| Crystal | Space group | Case | Theory | Result | experiment |
|---|---|---|---|---|---|
| Al2SrTe4 | I422, No. 97 | - | r²SCAN | static relative permittivity 11 | - |
| NbNaSe2 | P63/mmc, No. 194 | - | GW (G0W0 from PBE) | calculated direct band gap 1.597 eV | - |
| Al2CdSe3Te | P1, No. 1 | - | r²SCAN | static relative permittivity 9 | - |
| B2 AlRu | - | under uniaxial strain of -3.6% in the [001] direction | r2SCAN+SOC | V/N 13 Å^3/atom | unstrained AlRu (Pm-3m): volume = 13.39 Å³/atom (diffraction) |